| Compound | Space group | System | lab value | Functional | Result |
|---|---|---|---|---|---|
| Sc4CN | P2/m | - | - | r2SCAN meta-GGA | CIELAB lightness L* 58; a* value 2; color parameter b* -2; CIE 1976 a,b chroma 2 |
| Rb2ZrF6 | Cmcm | - | - | r2SCAN meta-GGA | hole effective mass along the a axis 14 m_0; effective hole mass along the crystallographic c axis 21 m_0 |
| La2Cu15Al2 | R-3m | - | - | r2SCAN meta-GGA | electron occupation of the 3p subshell per aluminum atom 2.6; band center ε_3p − EF of occupied Al states -3.89 eV |
| MnAlIrO6 | P-31c | - | - | r2SCAN+U | theoretical VBM-to-CBM gap of the insulating spin channel 2.16 eV |
| CePd2Al2 | P4/nmm | - | - | r2SCAN meta-GGA | CIELAB lightness L* 84; a* value -4; color parameter b* 14; CIE 1976 a,b chroma 15 |
| LaCuOTe | P4/nmm | - | band gap = 2.31 eV (293 K, optical absorption edge) | HSE06 hybrid DFT | theoretical band-gap energy 2.21 eV |
| NbFe4Cu | F-43m | - | - | r2SCAN meta-GGA | electron occupation of the 4d subshell per niobium atom 4.4; band center ε_4d − EF of occupied Nb states -2.54 eV; electron occupation of the 3d subshell per iron atom 6.8; band center ε_3d − EF of occupied Fe states -2.42 eV; electron occupation of the 3d subshell per copper atom 9.7; band center ε_3d − EF of occupied Cu states -2.94 eV |
| LaEu3V4O16 | C222 | - | - | r2SCAN meta-GGA | effective valence band density of states (300 K) 7.6e+20 per cm³; separation of the two highest valence bands in the VBM spin channel 0.00 eV; energy spacing ΔE between the α- and β-spin valence-band tops 0.25 eV |
| Ga2Te2IBr | Cm | - | - | r2SCAN+rVV10 shifted to the HSE06 gap | theoretical absorption edge offset above Eg 0.43 eV; threshold energy for direct absorption of 10 per micrometer 3.16 eV; coefficient of direct absorption for 589 nm light 0.79 per μm; photovoltaic efficiency limit of a 0.5 μm film from direct optical transitions 14.2 % |
| YGe | I41/amd | - | - | r2SCAN meta-GGA | CIELAB lightness L* 74; a* value -2; color parameter b* 0.00; CIE 1976 a,b chroma 2 |
| YMgNi2Ga2 | P-3m1 | - | - | r2SCAN meta-GGA | modulus of rigidity (G) 43.1 GPa; elastic modulus (E) 113 GPa; Poisson's ratio σ 0.31; ρ_calc 6.17 g/cm3; bulk modulus B 97.7 GPa; universal anisotropic index 1.3 |
| Ti3IrN | Imma | - | - | r2SCAN meta-GGA | absorptive part of the interband relative permittivity at 0.5 eV 41; absorptive part of the interband relative permittivity at 0.75 eV 38; absorptive part of the interband relative permittivity at 1 eV 35; absorptive part of the interband relative permittivity at 1.25 eV 33; absorptive part of the interband relative permittivity at 1.5 eV 30; absorptive part of the interband relative permittivity at 2 eV 16 |
| Zr2At3Br3 | P-62m | - | - | r2SCAN+rVV10 | Vzz(Br) -9.52 ×10²¹ V/m²; Br quadrupolar asymmetry parameter ηQ 0.75; Br quadrupolar coupling constant CQ (absolute value) 71.1 MHz; Br NQR frequency ν_NQR (highest line) 38.7 MHz |
| Sc2HfSe4 | C2/m | - | - | r2SCAN meta-GGA | CIELAB lightness L* 50; a* value 6; color parameter b* -13; CIE 1976 a,b chroma 14 |
| N2S4O2 | P-1 | - | - | r2SCAN+rVV10 | E_f -0.11 eV per atom |
| Ca6Ge2NF | Fm-3m | - | - | r2SCAN meta-GGA | elastic tensor component C11 119 GPa; elastic tensor component C12 21.2 GPa; elastic tensor component C44 45.0 GPa |
| Y6CuTe5 | C2/m | - | - | r2SCAN+rVV10 | reflectance dip wavelength 500 nm; R_min at the reflectivity dip 24 % |
| Ba3Pd2Sn3 | Cmcm | 119Sn Mössbauer parameters | - | r2SCAN meta-GGA | average isomer shift relative to CaSnO3 or SnO2 1.98 mm/s |
| NpNi4Hg | F-43m | - | - | r2SCAN meta-GGA | Np-6d N(EF) per eV per Np atom 0.12; Np-5f N(EF) per eV per Np atom 0.29; Ni-3d N(EF) per eV per Ni atom 0.51; Hg-5d N(EF) per eV per Hg atom 0.009 |
| hafnia | C2/m | - | HfO2 (amorphous): band gap = 5.7 eV (electron energy loss spectroscopy) | r2SCAN meta-GGA | Eg (r2SCAN, no SOC) 5.48 eV |
| YSc4In5 | P4/mmm | - | - | r2SCAN meta-GGA | net spin moment 0.00 μB per atom |
| Y6Si2SeS3 | C2/m | - | - | r2SCAN meta-GGA | reflectivity for light of wavelength 450 nm 31 %; reflectivity for light of wavelength 550 nm 31 %; reflectivity for light of wavelength 633 nm 34 %; reflectivity for light of wavelength 650 nm 35 % |
| DyScSb | P4/nmm | - | - | r2SCAN+rVV10 | elastic tensor component C11 126 GPa; elastic tensor component C12 61.1 GPa; elastic tensor component C13 39.0 GPa; elastic tensor component C33 164 GPa; elastic tensor component C44 42.9 GPa; elastic tensor component C66 71.3 GPa |
| Hf2FePd | P4/mmm | - | - | r2SCAN meta-GGA | electron occupation of the 5d subshell per hafnium atom 3.0; band center ε_5d − EF of occupied Hf states -2.53 eV; electron occupation of the 3d subshell per iron atom 6.9; band center ε_3d − EF of occupied Fe states -1.87 eV; electron occupation of the 4d subshell per palladium atom 9.2; band center ε_4d − EF of occupied Pd states -4.03 eV |
| Ba2Pd4In3Ga | P-4m2 | - | - | r2SCAN meta-GGA | electron occupation of the 5p subshell per barium atom 5.9; band center ε_5p − EF of occupied Ba states -13.61 eV; electron occupation of the 4d subshell per palladium atom 9.4; band center ε_4d − EF of occupied Pd states -2.96 eV; electron occupation of the 5s subshell per indium atom 1.4; band center ε_5s − EF of occupied In states -5.54 eV |
| Y3Rh4Ge13 | Pm-3n | - | - | r2SCAN meta-GGA | electron occupation of the 4d subshell per yttrium atom 2.1; band center ε_4d − EF of occupied Y states -3.49 eV; electron occupation of the 4d subshell per rhodium atom 8.3; band center ε_4d − EF of occupied Rh states -3.52 eV; electron occupation of the 4s subshell per germanium atom 1.5; band center ε_4s − EF of occupied Ge states -8.55 eV |
| Ag5ZnIn | P4/mmm | - | - | r2SCAN meta-GGA | CIELAB lightness L* 95; a* value -6; color parameter b* 14; CIE 1976 a,b chroma 15 |
| LaPdCu | P-6m2 | - | - | r2SCAN meta-GGA | reflectance dip wavelength 640 nm; R_min at the reflectivity dip 43 % |
| CsPuNbO6 | Imma | - | - | r2SCAN shifted to the HSE06 gap | theoretical absorption edge offset above Eg 0.18 eV; threshold energy for direct absorption of 10 per micrometer 3.25 eV; coefficient of direct absorption for 589 nm light 0.00 per μm; photovoltaic efficiency limit of a 0.5 μm film from direct optical transitions 15.3 % |
| AuTc(PO4)2 | P-1 | - | - | r2SCAN meta-GGA | absolute value of the spin moment μS at the Au site (SOC included) 0.40 μB; absolute value of the spin moment μS at the Tc site (SOC included) 1.61 μB; total spin magnetic moment with spin-orbit coupling 2.04 μB per formula unit |
| RbKCeBr6 | P-31c | - | - | HSE06 hybrid DFT | theoretical band-gap energy 2.62 eV |
| Na4Y3NpSe8 | R-3m | - | - | r2SCAN+rVV10 shifted to the HSE06 gap | theoretical absorption edge offset above Eg 0.07 eV; threshold energy for direct absorption of 10 per micrometer 2.91 eV; coefficient of direct absorption for 589 nm light 1.9 per μm; photovoltaic efficiency limit of a 0.5 μm film from direct optical transitions 21.2 % |